| Crystal | Space group | System | Functional | Result | measured |
|---|---|---|---|---|---|
| BiLiO6Ti2 | P4mm, no. 99 | - | r2SCAN+D3(BJ)-ATM | frequency of the lowest Γ-point optical mode (negative values denote imaginary frequencies) 65.59 cm^-1; average ε∞ 4.852; static refractive index n(0) averaged over directions 2.203; birefringence Δn (ne − no) -0.037 | - |
| Cu4PbSe6Sn | Cm, no. 8 | - | DFT (LDA) | calculated E_gap 0.00 eV | - |
| AlNiZnZr | P-3m1, no. 164 | - | DFT-PBEsol | volume 15.3 Å3/atom | - |
| CaS5Se3Zn7 | P3m1, no. 156 | - | DFT-r2SCAN | hole eff. mass (directional harmonic avg.) 0.465 mₑ | - |
| La2NiP2 | I4/mmm, no. 139 | -1.5% biaxial strain in the (100) plane | DFT-HSE06 | calculated E_gap 0.00 eV | - |
| alpha-cristobalite O2Si | - | - | BKS (force field) | volume 13.2 Å3/atom | volume = 14.27 Å³/atom (diffraction) |
| AlN2Sc | R-3m, no. 166 | at 16 GPa | DFT-r2SCAN | ΔV/V0 -5.787 % | - |
| Ta4NbMoC3 | P3m1 | - | DFT (LDA) | formation energy from the elements -0.53 eV/atom | - |
| Ca2BiBr | R-3m | +2% uniaxial strain along [0001], other dimensions held | DFT-HSE06 | calculated E_gap 1.13 eV | - |
| InAl3Sb2P2 | P3m1 | +0.5% uniaxial strain along [1-100] | DFT-r2SCAN | frequency of the lowest Γ-point optical mode (negative values denote imaginary frequencies) 42.51 cm^-1 | - |
| MoPtRuW | Pmmm, no. 47 | - | OFR2 | average DOS within approximately ±0.2 eV of the Fermi level 0.566 states/eV per atom; Fermi-surface average of vF 5.812 10⁵ m/s | - |
| Ag4Sb2Sr | R-3m, no. 166 | - | MACE-MPA-0 (machine-learned potential) | formation energy from the elements -0.31 eV/atom | - |